First-principles data

formula, space group, case, functional, remark, result, experimental value
Rb2TeSe4, C2/m, -, DFT-PBEsol, -, cell volume per atom 31 Å³ per atom, -
CN2Ta3, No. 38, "(010) slab, 13.7 Å thick layer", MACE-MPA-0 (machine-learned potential), -, γ_surf 2.3 J/m2, -
MnSe, No. 225, "(001) slab, 5.1 Å thick layer", DFT-PBE, -, net spin moment 2.2 μB/atom, -
Al3Pd2, No. 12, "substitutional Au impurity at the Pd site, 1-in-12 doping, with -1.5% equibiaxial strain parallel to (11-20)", DFT-r2SCAN, -, average DOS within approximately ±0.4 eV of the Fermi level 0.221 states/eV per atom, -
GeLaPt, No. 109, "(110) slab, 7.6 Å thick layer", DFT-PBE, -, calculated energy gap 0.0 eV, "bulk GeLaPt (I41md): band gap 0 eV (a metal, no gap)"
Br6Cs2Se, No. 225, "substitutional Ba impurity at the Cs site, 1/8 substitution", DFT-PBEsol, doubtful, ΔE_sub -1.7 eV, -
CdGeTe4Tl2, No. 121, -, MACE-MPA-0 (machine-learned potential), -, cell volume per atom 34 Å³ per atom, "volume 31.08 Å³/atom (175 K, diffraction)"
Ge2STe, -, nanosheet, DFT-PBE, -, heat of formation -0.1 eV per atom, -
Ge2O8SiSn, No. 71, -, DFT-PBEsol, -, orientationally averaged effective hole mass (harmonic average) 1.322 mₑ; ΔH_mix relative to GeSiO4 (Cmmm) and GeSnO4 (Cmmm) 33.20 meV atom⁻¹, -
AuCuSn2, Imm2, "(010) surface, 10.5 Å film", DFT-PBEsol, -, average DOS within approximately ±0.2 eV of the Fermi level 0.522 states/eV per atom, -
AlLaO3, No. 140, "(100) slab, 8.1 Å thick layer", DFT-PBE, -, electron affinity 2.4 eV, -
ClCrO, No. 59, -, rev-vdW-DF2, -, net spin moment 1.0 μB/atom, -
MoSSe, No. 187, "neutral Mo on the S site, in-plane strain: +2% biaxial, plane: (0001), cell size: 24 atoms, μi = μi(pure element)", rSCAN, doubtful: it includes the strain energy of another functional's geometry, defect formation enthalpy ΔHf 4.9 eV, -
HfNTi, No. 65, "neutral Ti-site vacancy, periodic cell with 24 atoms", DFT-PBEsol, -, average DOS within approximately ±0.4 eV of the Fermi level 0.562 states/eV per atom, -
N3NbZr2, No. 164, "(10-10) slab, 5.5 Å thick layer", DFT-PBEsol, -, average nearest-neighbour interatomic distance 2.077 Å; separation of the film's two opposite outermost atomic planes 4.290 Å; min. internuclear distance 1.949 Å, -
LiSc, No. 123, -, DFT-PBEsol, -, cell length a 2.955 Å; c lattice constant 4.904 Å; density 2.012 g/cm^3; average nearest-neighbour interatomic distance 2.955 Å; min. internuclear distance 2.955 Å, -
SrCaH4, Pmc21, "(010) surface, 6.9 Å film", HSE06+D3(BJ), -, calculated Eg^dir 3.641 eV, -
Bi2S2Se, No. 6, "nanosheet, layer count 1", PBE+D3(BJ), doubtful, electron affinity 5.3 eV, -
IrLaSi3, No. 107, "(100) slab, 8.5 Å thick layer", rVV10, doubtful: it includes the strain energy of another functional's geometry, γ_surf 1.3 J/m2, -
Ba2O6TiZr, No. 99, -, DFT-r2SCAN, -, cell volume per atom 14 Å³ per atom, -
tetragonal Si2W, No. 139, "neutral W-site vacancy, periodic cell with 27 atoms", DFT (LDA), -, average DOS within approximately ±0.4 eV of the Fermi level 0.161 states/eV per atom, -
Al5Ga2InN8, No. 111, "substitutional Cd impurity at the Al site (site 2 of 2), 1/10 substitution", PET-OMat-S (machine-learned potential), -, ΔE_sub 5.5 eV, -
CGe, No. 44, -, rev-vdW-DF2, -, cell volume per atom 14 Å³ per atom, -
GaInS2, No. 160, "nanosheet, layer count 1", PBE+D3, doubtful, electron affinity 4.3 eV, -